DFT results

When SrAl2PbO6 (P4/mmm) is calculated with MACE-MPA-0 (machine-learned potential), the cell volume per atom is 11.3 A^3/atom. We ran GGA-PBEsol on BeSeO4 (beryllium selenate) (I-4) (remark: doubtful) and found that its directional harmonic mean hole mass ⟨1/mh*⟩⁻¹ is 2.741 m₀. We ran PBE0 on Pb2ZrTiO6 (PZT 50/50) (Amm2) (ε_[100] = -1%, uniaxial) and found that its calculated electronic band gap is 4.02 eV. When GeSn4C (Cm) is calculated with PET-MAD-S 1.6 (machine-learned potential) (remark: without LO-TO splitting), the ω_max(Γ) is 587 cm⁻¹. We ran HSE06@PBE on BiSbSe2Te (R3m) and found that its calculated minimum direct band gap is 0.704 eV. Experiment gives BiSbSe2Te (alloy, R-3m) a band gap of 0.26 eV (5 K, onset of infrared transmittance). When Mo6C5 (C2/m) (+1.6% (001) biaxial strain, out-of-plane dimension fixed) is calculated with LAK, the density of states N(E) averaged over approximately EF ± 0.4 eV is 0.581 states/eV per atom, the strain energy per atom is 7.312 meV per atom and the average in-plane normal stress (+ tensile, − compressive) is 5.973 GPa. We ran PET-MAD-S 1.6 (machine-learned potential) on dyscrasite (Ag3Sb) (Pmm2) and found that its cell volume per atom is 19.8 A^3/atom. When it is measured, the volume is 18.93 Å³/atom (diffraction). When BeCd2HgTe4 (Pm) is calculated with PET-OMAD-S (machine-learned potential), the cell volume per atom is 30.8 A^3/atom.